Calculated properties

We ran GW (G₀W₀@HSE06) on alpha-tin monotelluride (start: HSE06) and found that its calculated band gap is 0.39 eV. As measured, SnTe (NaCl type, Fm-3m) has a band gap of 0.18 eV (at L).

When Pt2GaSi (space group Pmn2_1, #31) is calculated with r2SCAN meta-GGA, the calculated density is 13.15 g/cc, the ΔE vs. competing phases is 11 meV/atom, the cohesive energy is 5.46 eV/atom and the electronic DOS g(E_F) is 0.19 per eV per atom.

When Pb2ZrO4 (space group P4_2/mbc, #135) is calculated with r2SCAN meta-GGA, the bulk modulus is 53 GPa.

We ran HSEsol on Ga4SnSb2Te (space group I-42m, #121) and found that its average volume per atom is 28.5 Å³ per atom.

When the TiW2O6 (1 1 -1) surface (space group P2_1/c, #14) is calculated with r2SCAN meta-GGA, the work function Φ is 5.13 eV.

We ran r²SCAN+U ΔSCF, scaled to measurement on CASN (CaAlSiN3) (space group Cc, #9) and found that its estimated lowest 4f→5d absorption energy of Ce³⁺ is 2.66 eV.

When tantalum ditelluride (TaTe2) (space group Pnma, #62) is calculated with r²SCAN+D4, the calculated band gap is 0.00 eV. Measurements on TaTe2 (C2/m) find a band gap of 0 eV (metallic, no gap).

When MnAs2 (space group Pa-3) is calculated with r2SCAN meta-GGA, the E_f is -0.25 eV/atom.